With r2SCAN, we obtain for tetragonal Cu1 Nb2 (space group I4/mcm, No. 140) a D_calc of 8.618 g/cm3, a ⟨dNN⟩ of 2.588 angstrom, a unit-cell parameter a of 6.304 angstrom, a unit-cell edge length c of 4.837 angstrom and a mean bond length between the Cu site and its 10 nearest neighbours of 2.622 angstrom.

With HSEsol, we obtain for monoclinic S2 Sn1 Zn1 (space group C2/m, No. 12) a calculated minimum direct band gap of 1.151 eV.

Measurements on unstrained PtS (tetragonal, B17, P42/mmc) find an optical gap of 0.8 eV (polycrystal). Calculations on tetragonal PtS (+2% uniaxial strain parallel to [100]) with GW (G0W0@r2SCAN) yield a calculated electronic band gap of 1.3 eV.

With MS-B86bl, we obtain for trigonal Mo1 S6 Ti1 W1 (space group P3m1, No. 156) an electronic DOS in a window of about ±0.2 eV centered on the Fermi energy of 0.161 states/eV per atom.

Calculations on orthorhombic Br1 I1 O1 Sr2 (space group Ima2, No. 46) (+1.5% (100) biaxial strain) with r2SCAN yield an εs of 11.

Calculations on monoclinic O8 Pt1 Se2 (space group C2/m, No. 12) with r2SCAN+D3(BJ) (remark: doubtful: it relaxed to a cell whose proportions differ from the given one's by over 8%) yield a conduction-band effective mass of 1.77 m_0.

Calculations on NaAsS2 (space group R-3m) (on the lattice of NaAsSe2) with PBEsol yield a ⟨dNN⟩ of 2.746 angstrom and a mean bond length between the S site and its 6 nearest neighbours of 2.846 angstrom.

Calculations on tetragonal Al3 In2 Sb5 (space group I-4m2, No. 119) with r2SCAN (remark: without LO-TO splitting) yield a highest Γ-point phonon frequency of 326 1/cm.

In the lab, ZnS (8-layer polytype, P63mc) at ambient pressure shows a volume of 19.71 Å³/atom (diffraction). With PET-OMAD-S (machine-learned potential), we obtain for 8H-ZnS (6 GPa) a V/N of 18 Å³/atom.

With LDA, we obtain for rhombohedral Ge1 Pb3 Se4 (space group R-3m, No. 166) (remark: doubtful: it includes the strain energy of another functional's geometry) a formation energy per atom of -0.5 eV per atom.

With PBEsol, we obtain for monoclinic Si5 Sn1 (space group P2/m, No. 10) a Debye temperature (elastic) of 451.3 K.

With HSE06, we obtain for orthorhombic B4 Sc1 Ti1 (space group Immm, No. 71) a V/N of 9 Å³/atom.

Calculations on MoAl2 (space group Cmmm) with HSE06 yield a bulk modulus of 154 GPa.

Calculations on rhombohedral Ge1 Ni1 O3 (space group R-3, No. 148) with r2SCAN+rVV10 yield a formation energy per atom of -1.6 eV per atom.

Calculations on rhombohedral Ge4 N3 P5 (space group R3, No. 146) with PET-OMAD-S (machine-learned potential) (remark: doubtful: the cell and its end members may not have kept one structure) yield a mixing energy relative to GeN2 and GeP2 in the Pa-3 structure of 132.7 meV/atom.

With r2SCAN+rVV10, we obtain for trigonal Mg8 Se1 Te7 (space group P3m1, No. 156) a conduction-band effective mass of 0.29 m_0.

With PBEsol, we obtain for hexagonal Hf5 S6 Ti1 (space group P-62m, No. 189) (+1% (0001) biaxial strain) a calculated electronic band gap of 0.0 eV.

With DD-RSH-CAM, we obtain for tetragonal Al2 Ga1 P2 Sb1 (space group I-4m2, No. 119) (-3.6% uniaxial strain parallel to [001]) a calculated electronic band gap of 1.5 eV.

With r2SCAN+D3(BJ), we obtain for RbLiSnCl6 (space group P312) (at 1 GPa) a lowest zone-centre optic mode frequency (negative when imaginary) of 48.55 1/cm, a mean high-frequency relative permittivity of 2.686, a polarization-averaged long-wavelength refractive index of 1.639 and a linear birefringence (e-ray index minus o-ray index) of -0.068.

With PET-OMAD-S (machine-learned potential), we obtain for rhombohedral Cd1 Mg1 S1 Te1 (space group R3m, No. 160) a C44 of 10.83 GPa, a Poisson's ratio (Voigt–Reuss–Hill average) of 0.358, a polycrystalline longitudinal sound velocity of 3.820 km/s, a vt (polycrystal) of 1.797 km/s and a Debye temperature (elastic) of 197.6 K.

Calculations on cubic Fe1 Ge1 Ir1 Rh1 (space group F-43m, No. 216) with PBEsol yield a calculated electronic band gap of 0.0 eV.

With LDA, we obtain for monoclinic Ge2 Nb1 Si2 Ti1 (space group C2, No. 5) (remark: doubtful: it includes the strain energy of another functional's geometry) a formation energy per atom of -0.5 eV per atom.

Measurements on Sb (R-3m) find a volume of 30.21 Å³/atom (299 K, diffraction). With HSE06, we obtain for rhombohedral Sb a V/N of 31 Å³/atom.

With EAM (force field), we obtain for cubic Al2 Co1 Fe1 (space group Fm-3m, No. 225) (5 GPa) a V/N of 13 Å³/atom.